{"compound": "Nb15CrSr8O48", "space_group": "P1, #1", "method": "r2SCAN", "remark": "the magnetic order is undecided", "maximum local magnetic moment [μ_B]": 0.84, "net magnetization [T]": 0.01, "min(E_non-FM) − EFM [meV per magnetic atom]": 0.0}
{"compound": "CsRbGd2O4", "space_group": "P-6m2", "method": "r2SCAN", "maximum local magnetic moment [μ_B]": 6.87, "net magnetization [T]": 0.00, "min(E_non-FM) − EFM [meV per magnetic atom]": -4}
{"compound": "ZnCo", "space_group": "P4/mmm, #123", "method": "r2SCAN", "maximum local magnetic moment [μ_B]": 1.82, "net magnetization [T]": 0.00, "spin polarization ratio at the Fermi energy (absolute value) [%]": 0.00, "min(E_non-FM) − EFM [meV per magnetic atom]": -34}
{"compound": "Co16Ta3", "space_group": "P6_3/m, #176", "method": "r2SCAN", "maximum local magnetic moment [μ_B]": 1.96, "net magnetization [T]": 0.89, "spin polarization ratio at the Fermi energy (absolute value) [%]": 41}
{"compound": "CaPb3Ru4O14", "space_group": "R-3m", "method": "r2SCAN", "remark": "the magnetic order is undecided", "maximum local magnetic moment [μ_B]": 1.08, "net magnetization [T]": 0.00, "spin polarization ratio at the Fermi energy (absolute value) [%]": 0.00}
{"compound": "SrCu3O4", "space_group": "Cmmm", "method": "r²SCAN+U", "maximum local magnetic moment [μ_B]": 0.63, "net magnetization [T]": 0.00}
{"compound": "ZnRh2Co", "space_group": "P4/mmm, #123", "method": "r2SCAN", "maximum local magnetic moment [μ_B]": 2.46, "net magnetization [T]": 0.86, "min(E_non-FM) − EFM [meV per magnetic atom]": 65}
{"compound": "nickel tungstate", "space_group": "P2/c, #13", "method": "r2SCAN", "maximum local magnetic moment [μ_B]": 1.63, "net magnetization [T]": 0.00, "min(E_non-FM) − EFM [meV per magnetic atom]": -16, "measured": "ordered moment = 2.25 μB (for Ni, by neutron diffraction, on a single crystal)"}
{"compound": "Al4Pd2Ni13Ta", "space_group": "P4/m, #83", "method": "r2SCAN", "maximum local magnetic moment [μ_B]": 0.29, "net magnetization [T]": 0.12, "spin polarization ratio at the Fermi energy (absolute value) [%]": 76, "min(E_non-FM) − EFM [meV per magnetic atom]": 9}
{"compound": "SnSc2La2GeO", "space_group": "C2/m, #12", "method": "r2SCAN", "maximum local magnetic moment [μ_B]": 0.21, "net magnetization [T]": 0.13, "spin polarization ratio at the Fermi energy (absolute value) [%]": 36, "min(E_non-FM) − EFM [meV per magnetic atom]": 7}
{"compound": "Cr5S8", "space_group": "C2/m, #12", "method": "r2SCAN", "remark": "the magnetic order is undecided", "maximum local magnetic moment [μ_B]": 2.73, "net magnetization [T]": 0.64, "spin polarization ratio at the Fermi energy (absolute value) [%]": 100, "min(E_non-FM) − EFM [meV per magnetic atom]": 1}
{"compound": "Ir2OsCo3", "space_group": "P-62m, #189", "method": "r2SCAN", "maximum local magnetic moment [μ_B]": 1.92, "net magnetization [T]": 0.00, "spin polarization ratio at the Fermi energy (absolute value) [%]": 0.00, "min(E_non-FM) − EFM [meV per magnetic atom]": -53.8}
{"compound": "In6Sc11Cs2", "space_group": "R-3m, #166", "method": "r²SCAN+rVV10", "remark": "the magnetic order is undecided", "maximum local magnetic moment [μ_B]": 0.44, "net magnetization [T]": 0.08, "spin polarization ratio at the Fermi energy (absolute value) [%]": 76, "min(E_non-FM) − EFM [meV per magnetic atom]": 0.0}
{"compound": "uranium borocarbide", "space_group": "I4_1/amd, #141", "method": "r2SCAN", "maximum local magnetic moment [μ_B]": 1.08, "net magnetization [T]": 0.03, "spin polarization ratio at the Fermi energy (absolute value) [%]": 1, "min(E_non-FM) − EFM [meV per magnetic atom]": -34}
{"compound": "Gd2LiSiB3O10", "space_group": "Pc, #7", "method": "r2SCAN", "maximum local magnetic moment [μ_B]": 6.87, "net magnetization [T]": 0.00, "min(E_non-FM) − EFM [meV per magnetic atom]": -1}
{"compound": "Ni3GeV4O16", "space_group": "C2/m, #12", "method": "r²SCAN+U", "remark": "the magnetic order is undecided", "maximum local magnetic moment [μ_B]": 1.68, "net magnetization [T]": 0.17, "min(E_non-FM) − EFM [meV per magnetic atom]": -1}
{"compound": "Mo17SiS36", "space_group": "P-6m2", "method": "HSE06+D3", "remark": "the magnetic order is undecided", "maximum local magnetic moment [μ_B]": 0.29, "net magnetization [T]": 0.00}
{"compound": "SnLa3N", "space_group": "P6_3/mmc, #194", "method": "r2SCAN", "remark": "the magnetic order is undecided", "maximum local magnetic moment [μ_B]": 0.06, "net magnetization [T]": 0.03, "spin polarization ratio at the Fermi energy (absolute value) [%]": 4}
{"compound": "Pt3Ir3Ni2", "space_group": "P4/nmm, #129", "method": "r2SCAN", "remark": "the magnetic order is undecided", "maximum local magnetic moment [μ_B]": 1.02, "net magnetization [T]": 0.29, "spin polarization ratio at the Fermi energy (absolute value) [%]": 35, "min(E_non-FM) − EFM [meV per magnetic atom]": 1}
{"compound": "MgNi7Sn4O16", "space_group": "R-3m", "method": "HSE06", "remark": "the magnetic order is undecided", "maximum local magnetic moment [μ_B]": 1.71, "net magnetization [T]": 0.00}
{"compound": "Ta5Y6C11", "space_group": "R-3m, #166", "method": "r2SCAN", "remark": "the magnetic order is undecided", "maximum local magnetic moment [μ_B]": 0.41, "net magnetization [T]": 0.00, "spin polarization ratio at the Fermi energy (absolute value) [%]": 0.00, "min(E_non-FM) − EFM [meV per magnetic atom]": -1}
{"compound": "Na2ReO4", "space_group": "Fd-3m", "method": "r2SCAN", "maximum local magnetic moment [μ_B]": 0.38, "net magnetization [T]": 0.12, "spin polarization ratio at the Fermi energy (absolute value) [%]": 100, "min(E_non-FM) − EFM [meV per magnetic atom]": 21}
{"compound": "Ru5Os3PdPt", "space_group": "Pm", "method": "HSE06+D3", "maximum local magnetic moment [μ_B]": 0.20, "net magnetization [T]": 0.05}
{"compound": "trititanium pentoxide", "space_group": "C2/m, #12", "method": "r2SCAN", "maximum local magnetic moment [μ_B]": 0.23, "net magnetization [T]": 0.00, "spin polarization ratio at the Fermi energy (absolute value) [%]": 0.00, "min(E_non-FM) − EFM [meV per magnetic atom]": -4}
{"compound": "Ce2SrO4", "space_group": "I-42d, #122", "method": "r2SCAN", "remark": "the magnetic order is undecided", "maximum local magnetic moment [μ_B]": 0.93, "net magnetization [T]": 0.22, "min(E_non-FM) − EFM [meV per magnetic atom]": 1}
{"compound": "vanadium(III) bromide", "space_group": "Fddd, #70", "method": "r²SCAN+rVV10", "maximum local magnetic moment [μ_B]": 1.82, "net magnetization [T]": 0.00, "min(E_non-FM) − EFM [meV per magnetic atom]": -112}
{"compound": "Lu3Zr3Ni2", "space_group": "Amm2", "method": "r2SCAN", "maximum local magnetic moment [μ_B]": 0.14, "net magnetization [T]": 0.10, "spin polarization ratio at the Fermi energy (absolute value) [%]": 4, "min(E_non-FM) − EFM [meV per magnetic atom]": 10.4}
{"compound": "Ca7BeMn8Te8O48", "space_group": "P3", "method": "HSE06", "remark": "the magnetic order is undecided", "maximum local magnetic moment [μ_B]": 2.60, "net magnetization [T]": 0.00, "min(E_non-FM) − EFM [meV per magnetic atom]": -2}
{"compound": "Sn7Fe3", "space_group": "Im-3m, #229", "method": "r2SCAN", "maximum local magnetic moment [μ_B]": 2.58, "net magnetization [T]": 0.00, "spin polarization ratio at the Fermi energy (absolute value) [%]": 0.00, "min(E_non-FM) − EFM [meV per magnetic atom]": -29}
{"compound": "FeBiBr4", "space_group": "P4/nnc, #126", "method": "r2SCAN", "maximum local magnetic moment [μ_B]": 3.45, "net magnetization [T]": 0.00, "min(E_non-FM) − EFM [meV per magnetic atom]": -6}
{"compound": "In3AgPdRh4Mn3", "space_group": "I-4m2, #119", "method": "r2SCAN", "remark": "the magnetic order is undecided", "maximum local magnetic moment [μ_B]": 4.09, "net magnetization [T]": 0.00, "spin polarization ratio at the Fermi energy (absolute value) [%]": 0.00, "min(E_non-FM) − EFM [meV per magnetic atom]": -1}
{"compound": "Mo2NbRuIn17O36", "space_group": "P1, #1", "method": "r2SCAN", "maximum local magnetic moment [μ_B]": 2.14, "net magnetization [T]": 0.07}